Simulation summary

Measurements on Cu (Fm-3m) find a volume of 11.81 Å³/atom (diffraction). r2SCAN gives Cu a volume per atom of 11 Å³ per atom.

HSE06@PBE gives rhombohedral MoSTe (R3m) a calculated minimum direct band gap of 2.047 eV.